DFT-PBEsol gives tetragonal LaVO₄ [I4₁/amd] (+2% uniaxial strain along [001]) a cell length a of 7.380 angstrom, a unit cell dimension c of 6.623 angstrom, a mass per unit volume of 4.674 g/cm3, a ⟨dNN⟩ of 1.838 angstrom, a minimum first-shell distance around V of 1.718 angstrom and a longest center-to-vertex distance in the V coordination polyhedron of 1.718 angstrom. When unstrained LaVO4 (I41/amd) is measured, a = 7.458, c = 6.542 Å (X-ray diffraction).